DFT results

Bi2Sb4Se2Te7 (No. 8), biaxially strained by +3% in the (100) plane by PET-MAD-S 1.6+D3(BJ) (machine-learned potential) => average volume per atom 33.7 Å³/atom
B2 caesium bromide, under 2 GPa by PET-OMAD-S (machine-learned potential) => average volume per atom 34.4 Å³/atom
CdZnSn4O10 (No. 38), biaxially strained by +1% in the (010) plane by r2SCAN meta-GGA => average volume per atom 13.8 Å³/atom
Hf3Zr3Al6C10 (P-3m1), -3% uniaxial strain along [0001] by PET-OMAD-S (machine-learned potential) => average volume per atom 11.7 Å³/atom
PtAgCuAl (No. 47) by EAM (force field) (remark: doubtful: it relaxed to a cell whose proportions differ from the given one's by over 8%) => average volume per atom 14.6 Å³/atom
MnNi (Amm2), +1% uniaxial strain along [010] by DFT-LDA => average volume per atom 10.5 Å³/atom [lab value: unstrained MnNi (P4/mmm): volume = 11.89 Å³/atom (diffraction)]
InGaAlSb3 (No. 156), biaxially strained by +1% in the (0001) plane by GGA-PBEsol => average volume per atom 32.0 Å³/atom
CuAgIn5Sn (No. 99), under 0.5 GPa by r2SCAN meta-GGA => average volume per atom 22.5 Å³/atom
cubic ruthenium ditelluride by GGA-PBE => average volume per atom 22.5 Å³/atom [lab value: volume = 21.75 Å³/atom (diffraction)]
GaBP2 (No. 156) by PBE+D3 => average volume per atom 15.7 Å³/atom
NiAl (P-6m2) by r2SCAN meta-GGA => average volume per atom 12.2 Å³/atom [lab value: NiAl (Pm-3m): volume = 11.96 Å³/atom (diffraction)]
GaAl3Sb4 (Pmm2) by GGA-PBEsol => average volume per atom 27.8 Å³/atom
RuCo3NiSi10 (No. 44), biaxially strained by +3% in the (001) plane by SevenNet-l3i5 (machine-learned potential) (remark: doubtful: it relaxed to a cell whose proportions differ from the given one's by over 8%) => average volume per atom 13.4 Å³/atom
wurtzite aluminium arsenide (No. 186), biaxially strained by -3% in the (0001) plane by PBE+D2 => average volume per atom 21.5 Å³/atom [lab value: unstrained AlAs (F-43m): volume = 22.67 Å³/atom (diffraction)]
Ru2Ni2Cu (C2/m), -1.6% biaxial strain in the (100) plane by MACE-MPA-0 (machine-learned potential) => average volume per atom 12.3 Å³/atom
SbAlP2 (No. 115) by PBE+D3(BJ) => average volume per atom 24.3 Å³/atom
Cs3TaO8 (No. 121) by GGA-PBEsol => average volume per atom 18.6 Å³/atom
In2GaAlSe6 (P-6m2) by PBE+D3 => average volume per atom 25.1 Å³/atom
ordered Ta0.5Nb0.5C (No. 166) by GGA-PBE => average volume per atom 11.3 Å³/atom
K2PbBrF6 (No. 225) by GGA-PBEsol => average volume per atom 21.8 Å³/atom
Si2CN4 (No. 41), biaxially strained by +2.4% in the (001) plane by GFN1-xTB (tight binding) => average volume per atom 14.7 Å³/atom
3C-carborundum by MS2 => average volume per atom 10.4 Å³/atom [lab value: volume = 10.35 Å³/atom (diffraction)]
Cr3FeSi4 (No. 146), biaxially strained by +1.2% in the (0001) plane by GGA-PBE => average volume per atom 12.1 Å³/atom
HfTiSi2 (Cmmm), at 20 GPa by SevenNet-l3i5 (machine-learned potential) (remark: doubtful: it relaxed to a cell whose proportions differ from the given one's by over 8%) => average volume per atom 14.0 Å³/atom